{"formula": "Hf₃S₅Te", "sg": "Cm", "case": "two-dimensional crystal, 1L", "xc": "DFT (LDA)", "remark": "doubtful", "near-Fermi-level density of states (DOS, window half-width ≈ 0.2 eV) [states/eV per atom]": 0.126}
{"formula": "Al₂CuNi", "sg": "P4/mmm", "xc": "DFT (LDA)", "formation energy from the elements [eV/atom]": -0.48}
{"formula": "filled skutterudite Fe₄LaP₁₂", "case": "neutral phosphorus-site vacancy (V_P), 34-atom supercell, elemental reference states", "xc": "DFT-r2SCAN", "remark": "doubtful: it includes the strain energy of another functional's geometry", "defect formation energy [eV]": 2.96}
{"formula": "Heusler Au₂InSc", "case": "(1 1 0) facet, film 7.1 angstroms in thickness", "xc": "DFT-PBEsol", "electron work function [eV]": 4.24}
{"formula": "ScNb2VB4", "sg": "Amm2", "xc": "DFT-PBE", "near-Fermi-level density of states (DOS, window half-width ≈ 0.2 eV) [states/eV per atom]": 0.472, "G_VRH [GPa]": 171.3, "E_Hill [GPa]": 407.4, "Poisson's ratio (Voigt–Reuss–Hill average)": 0.189, "polycrystalline P-wave velocity [km s⁻¹]": 8.615, "transverse acoustic velocity vT in polycrystalline form [km s⁻¹]": 5.335}
{"formula": "wurtzite AlP", "sg": "P6₃mc", "case": "(10-10) facet, film 13.4 angstroms in thickness", "xc": "HSE06@PBE", "CBM depth below vacuum [eV]": 3.68}
{"formula": "ClF₁₂I₃", "sg": "Cm", "xc": "rev-vdW-DF2", "ρ [g/cm3]": 3.993, "average nearest-neighbour interatomic distance [Å]": 1.939, "lattice parameter along the a axis [Å]": 15.13, "b-axis lattice constant [Å]": 5.329, "lattice parameter c [Å]": 7.611, "lattice parameter β (conventional cell) [degrees]": 119.2}
{"formula": "AlAsGaP", "sg": "R3m", "case": "indium-for-aluminum substitution (In_Al), sublattice concentration 1/7", "xc": "DFT (LDA)", "remark": "doubtful: it includes the strain energy of another functional's geometry", "energy of substitution [eV]": 0.77}
{"formula": "Ni₃Pd", "sg": "P4/mmm", "xc": "DFT (LDA)", "near-Fermi-level density of states (DOS, window half-width ≈ 0.4 eV) [states/eV per atom]": 1.633, "largest on-site spin moment [μ_B]": 0.710}
{"formula": "2H-S₂Sn", "sg": "P-3m1", "case": "two-dimensional crystal, 2 monolayers", "xc": "PBE+D3(BJ)", "average nearest-neighbour interatomic distance [Å]": 2.580, "z_max − z_min of the atomic positions [Å]": 8.794, "average interlayer spacing [Å]": 5.831}
{"formula": "ZrAgZnC2", "sg": "I-4m2", "case": "(100) surface, 6.1 Å film", "xc": "revPBE", "electron work function [eV]": 3.17}
{"formula": "As₂Ni₄Zr", "sg": "P4₂/mnm", "xc": "DFT-PBE", "remark": "doubtful: it includes the strain energy of another functional's geometry", "formation energy from the elements [eV/atom]": -0.50}
{"formula": "HfO₂", "sg": "P4₂/nmc", "case": "tin-for-hafnium substitution (Sn_Hf), sublattice concentration 1/8", "xc": "DFT-r2SCAN", "lattice parameter along the a axis [Å]": 3.566}
{"formula": "AgBiS₂", "sg": "R-3m", "case": "(11-20) facet, film 4.0 angstroms in thickness", "xc": "DFT-PBE", "ionization energy [eV]": 4.68}
{"formula": "AsAuCa", "sg": "P6₃/mmc", "case": "lanthanum-for-calcium substitution (La_Ca), x_La = 25%", "xc": "DFT-PBE", "calculated HOMO-LUMO gap [eV]": 0.000}
{"formula": "O₃Sn₂Zn", "sg": "P2₁/m", "case": "two-dimensional crystal, 2 monolayers", "xc": "r2SCAN+D3(BJ)", "CBM depth below vacuum [eV]": 3.19}
{"formula": "Al₃GePt₄", "sg": "R3", "xc": "PW91", "near-Fermi-level density of states (DOS, window half-width ≈ 0.4 eV) [states/eV per atom]": 0.234}
{"formula": "GeSSb₂Te₃", "sg": "R3m", "case": "neutral sulfur-site vacancy (V_S), 28-atom supercell, elemental reference states", "xc": "DFT-r2SCAN", "remark": "doubtful: it includes the strain energy of another functional's geometry", "defect formation energy [eV]": 1.16}
{"formula": "Al₃Ga₅N₃Sb₅", "sg": "P3m1", "xc": "DFT (LDA)", "formation energy from the elements [eV/atom]": 0.01}
{"formula": "SnSiO4", "sg": "Pmn21", "case": "(100) surface, 9.0 Å film", "xc": "DFT-PBE", "average nearest-neighbour interatomic distance [Å]": 1.820, "film thickness (nucleus to nucleus) [Å]": 8.332, "minimum interatomic distance [Å]": 1.653}
{"formula": "C₂HfTa", "sg": "P4/mmm", "case": "oxygen-for-carbon substitution (O_C) (next to 2 Hf and 4 Ta), sublattice concentration 1/16", "xc": "AM05", "near-Fermi-level density of states (DOS, window half-width ≈ 0.4 eV) [states/eV per atom]": 0.259}
{"formula": "MgS₂Sn", "sg": "P4/mmm", "case": "(1 1 0) facet, film 5.6 angstroms in thickness", "xc": "DFT (LDA)", "remark": "doubtful: it includes the strain energy of another functional's geometry", "surface energy per unit area [J/m2]": 0.40}
{"formula": "vaesite (NiS₂)", "case": "neutral sulfur-site vacancy (V_S), supercell size: 24 atoms, chemical potential limit: Ni-rich", "xc": "DFT-PBE", "remark": "doubtful: it includes the strain energy of another functional's geometry", "defect formation energy [eV]": 0.25}
{"formula": "GeNi₂SiSr₂", "sg": "Pmm2", "case": "aluminum-for-germanium substitution (Al_Ge), sublattice concentration 1/4", "xc": "DFT-r2SCAN", "energy of substitution [eV]": 0.90}
{"formula": "BiSbTe₃", "sg": "R3m", "case": "two-dimensional crystal, 2 monolayers", "xc": "PBE0@PBE", "calculated minimum direct band gap [eV]": 1.176}
{"formula": "SSe₇Sn₄", "sg": "Pm", "case": "neutral sulfur on the selenium site (S_Se) (site 2 of 7), 24 atoms per supercell", "xc": "r2SCAN+rVV10", "calculated largest energy gap near the Fermi level [eV]": 0.972, "calculated HOMO-LUMO gap [eV]": 0.972}
{"formula": "body-centered cubic Mo", "xc": "DFT-PBE", "near-Fermi-level density of states (DOS, window half-width ≈ 0.4 eV) [states/eV per atom]": 0.654, "Drude plasma energy ħω_p averaged over directions [eV]": 8.532, "(ρλ)_avg over directions [10⁻¹⁶ Ω m²]": 6.100, "measured": "plasma energy = 5.78 eV (from infrared Drude fit, optical); Mo (Im-3m): product of resistivity and mean free path = 7.7 10⁻¹⁶ Ω m² (film, 295 K, by Fuchs' model, Fuchs-Sondheimer fit of resistivity against thickness)"}
{"formula": "Os2P2NCl", "sg": "Pc", "xc": "DFT-PBE", "remark": "doubtful: it includes the strain energy of another functional's geometry", "formation energy from the elements [eV/atom]": 0.14}
{"formula": "trirutile CoO₆Ta₂", "case": "neutral cobalt on the tantalum site (Co_Ta), 36-atom supercell, elemental reference states", "xc": "DFT-PBEsol", "defect formation energy [eV]": 7.24}
{"formula": "Li4NH", "sg": "I41/a", "case": "(001) surface, 4.9 Å film", "xc": "DFT-r2SCAN", "CBM depth below vacuum [eV]": 1.20}
{"formula": "AlInN₃Sc", "sg": "Imm2", "xc": "DFT-PBEsol", "atomic volume [A^3/atom]": 10.8}
{"formula": "cassiterite (O₂Sn)", "case": "silicon-for-tin substitution (Si_Sn), sublattice concentration 1/8", "xc": "DFT-PBE", "remark": "doubtful: it includes the strain energy of another functional's geometry", "energy of substitution [eV]": -2.29}